Simulation summary

formula	symmetry	system	functional	result	observed
tetragonal Nb₁₇V₆Tc₈O₁₆	P4/mmm	-	r²SCAN	formation energy -1.63 eV per atom	-
orthorhombic BeSeO₄	C222₁	-	HSE	theoretical bandgap 6.12 eV	-
CaTi2O4	Cmcm	-	r2SCAN+U	magnetic moment per atom 0.00 Bohr magnetons per atom	-
CsHf3Bi4As	P6/mmm	spin-orbit: if heavy	Ziman's formula (on r2SCAN's electron-phonon coupling, with PBEsol's spin-orbit correction)	r2SCAN phonon-limited temperature coefficient of resistivity α at 300 K with any correction for spin-orbit coupling 0.343 % per K	-
tetragonal ScRu₂Ge₂	I4/mmm	-	GGA-PBEsol	mass per unit volume 7.86 g/cm3; energy above the convex hull of competing phases 118 meV atom⁻¹; DOS at the Fermi level 0.62 per eV per atom	-
orthorhombic Lu₃HfN₄	Cmmm	-	r²SCAN	current spin polarization P (majority minus minority) 0.00 %; ωp,min over all directions 5.10 eV; highest Drude plasma frequency along any direction 5.42 eV; electron mean free path–resistivity product λρ_0 18.0 10⁻¹⁶ Ω m²; ρ × λ (best axis) 17.3 10⁻¹⁶ Ω m²; (ρλ)_max (worst axis) 19.3 10⁻¹⁶ Ω m²	-
V(O2)F3	Cmcm	-	r2SCAN+U+rVV10	magnetic moment per atom 0.00 Bohr magnetons per atom	-
orthorhombic ZnGa₂ON₂	Cmc2₁	temperature: 300	Boltzmann equation in r2SCAN	r²SCAN-calculated mean κph at 300 K 47.2 W/mK; lattice thermal conductivity along the least conductive direction at 300 K (BTE, r2SCAN) 43.64 W/mK; ratio of κL in the most conductive direction to that in the least conductive at 300 K (Boltzmann transport, r²SCAN) 1.15; mean ratio of phonon line width to phonon frequency at 300 K (DFT-BTE, r2SCAN) 0.77 %; ratio of coherence conductivity κc to total lattice thermal conductivity κL at 300 K (BTE with the r2SCAN functional) 0.55 %	-
tetragonal ordered Zr₀.₅Ti₀.₅O₂	I4₁/a	-	DD-r2SCANH with spin-orbit coupling	Eg^dir − Eg (DD-r2SCANH) 0.15 eV	-
tetragonal TiMoSb₃	P-4c2	-	r²SCAN	formation energy -0.15 eV per atom	-
Sc3TcC4	Immm	(101) surface	r²SCAN	vacuum work function 3.03 eV	-
hexagonal NdN	P6₃mc	-	r²SCAN	cell volume per atom 20.0 Å3/atom	NdN (Fm-3m): volume 17.08 Å³/atom (diffraction)